Simulation summary

Hf₄N₃ (100) [I4/mmm], 4.5 Å slab
functional: PBE
mean nearest-neighbour distance: 2.231 Å
slab thickness d between the centres of the outermost atoms: 2.519 Å
minimum interatomic distance: 2.185 Å

rutile VO2 [P42/mnm], (100) surface, 6.8 Å film
functional: r²SCAN+rVV10
remark: doubtful: differences from other cells or methods may come from unequal k-meshes, smearings or other settings
largest atomic spin magnetic moment: 1.220 μ_B

Sn₂Ge₂Te₅Se₃, two-dimensional (2D) nanosheet
functional: r²SCAN
mean nearest-neighbour distance: 2.722 Å
thickness excluding van der Waals radii: 3.599 Å
unit-cell parameter a: 7.716 Å
b: 13.56 Å
average nearest-neighbor distance around Se (CN = 3): 2.667 Å
average nearest-neighbor distance around Te (CN = 3): 2.873 Å

ordered Zr₀.₅Ti₀.₅Ge [Pmma], neutral Ti vacancy, 32-atom host supercell, chemical potentials taken from the elemental phases
functional: PBE
remark: doubtful: it includes the strain energy of another functional's geometry
E_form: 1.53 eV

ordered Ba₀.₂₅Sr₀.₇₅S [Pm-3m]
functional: PBE
density: 3.723 g cm⁻³
mean nearest-neighbour distance: 3.089 Å
unit-cell parameter a: 6.177 Å
average nearest-neighbor distance around Sr (CN = 6): 3.089 Å
average nearest-neighbor distance around Ba (CN = 6): 3.089 Å

InGaAlAs3 [P3m1], (11-20) surface, 10.3 Å film
functional: LDA
remark: doubtful: it includes the strain energy of another functional's geometry
surface energy σ: 0.73 J/m2

AgTi (100) [P4/nmm], 8.5 Å slab
functional: PBE
D(E) averaged from about 0.2 eV below to about 0.2 eV above EF: 0.816 states/eV per atom

Al₅In₂ (11-20) [R-3m], 6.2 Å slab
functional: optB88-vdW
remark: doubtful: it includes the strain energy of another functional's geometry
surface energy σ: 0.57 J/m2

ordered MgS₀.₅Te₀.₅ [P3m1], neutral Mg vacancy (next to 1 S and 3 Te), 36-atom host supercell, chemical potentials taken from the elemental phases
functional: PBEsol
E_form: 3.53 eV

ordered MoSe₁.₅Te₀.₅ [P3m1]
functional: rev-vdW-DF2
theoretical largest energy gap near the Fermi level: 0.661 eV
theoretical ε(lowest unoccupied) − ε(highest occupied): 0.661 eV
measured: MoSe1.5Te0.5 (alloy, P63/mmc): optical gap = 1.42 eV (1 layer, photoluminescence peak)

β-silicon nitride (0001), 4.4 Å slab
functional: PBEsol
remark: doubtful: it includes the strain energy of another functional's geometry
surface energy σ: 3.00 J/m2
measured: Si3N4 (phase not stated): mean surface energy = 1.8 J/m² (clean powder surface)

K5CuSb2 [R-3m], Ge substituting for Sb, under +1.2% of biaxial strain in the (0001) plane (on the ordered crystal's own axes), 1 in 8
functional: HSE06
theoretical ε(lowest unoccupied) − ε(highest occupied): 0.605 eV
M_tot per cell: 1 μ_B
largest atomic spin magnetic moment: 0.220 μ_B